Calculated properties

We ran PET-MAD-S 1.6 (machine-learned potential) on Zn4SiGeO8 (F-43m) and found that its bulk modulus B0 is 194 GPa.
We ran MACE-MPA-0 (machine-learned potential) on Li2InGaTe4 (I-42m) and found that its atomic volume is 32 Å³ per atom.
We ran rSCAN on TiIrSi2 (Pmn21) (remark: doubtful: it includes the strain energy of another functional's geometry) and found that its ΔEf is -0.6 eV per atom.
We ran DD-RSH-CAM on Y2GeMoO8 (I-4) and found that its calculated energy band gap is 5.3 eV.
We ran r2SCAN on YCo2Ge2 (I4/mmm) and found that its electrical resistivity at 300 K is 15 μΩ·cm.
We ran LC-ωPBE on MgZn3S4 (C2/m) and found that its calculated lowest direct band-gap energy E_dir is 6.288 eV. When Zn0.75Mg0.25S (alloy, P63mc) is measured, the band gap is 3.95 eV (film, 300 K, optical transmission).
When CrC (Fm-3m) is calculated with AM05, the magnetization M is 0.6 μB per atom.
We ran PBEsol on Ba2SrAs2 (P-3m1) and found that its ΔEf is -1.1 eV per atom.
We ran HSE06 on Y4Au3Cd (P4/mmm) (in the unit cell of Y4Au3Zn) and found that its D(E) averaged from about 0.2 eV below to about 0.2 eV above EF is 0.457 states/eV per atom.
When SnSi5 (I-4m2) (at 4.5 GPa) is calculated with PET-OMAD-S (machine-learned potential), the Tr(κL)/3 at room temperature is 24.01 W/m·K, the κL (⊥ c, 300 K) is 28.72 W/m·K and the average κL at room temperature (isotopically pure) is 25.41 W/m·K.
When CsRbAu2Te2Se4 (C2) (uniaxially strained by +1% along [100], zero transverse strain) is calculated with PBEsol, the E(ε) − E(0) is 0.380 meV/atom and the σ_uniaxial (tensile > 0) is 0.383 GPa.
We ran HSE06+BSE on Cs2Cd2F4BrCl (I4mm) and found that its Eb^exc of the direct-exciton ground state is 0.873 eV, its energy of the first bright exciton is 3.624 eV and its refractive index at λ = 589 nm from the Bethe–Salpeter equation is 1.738.
We ran PBEsol on CaLa2Zn (P4/mmm) ((100) plane strained biaxially by +1.6%, remaining dimensions unchanged) and found that its lowest zone-center optical phonon frequency (negative if imaginary) is 72.38 cm^-1.
We ran PBEsol on Mg4SnGeO8 (P3m1) and found that its lowest zone-center optical phonon frequency (negative if imaginary) is 83.53 cm^-1, its mean clamped-ion dielectric constant is 3.462, its long-wavelength refractive index n∞ averaged over polarisation directions is 1.861 and its linear birefringence (e-ray index minus o-ray index) is 0.087.
We ran PBEsol on HgGaS2 (I4/mcm) and found that its bulk modulus B0 is 42 GPa.
We ran r²SCAN+rVV10 on ScZrRu2 (I4/mmm) and found that its atomic volume is 17 Å³ per atom.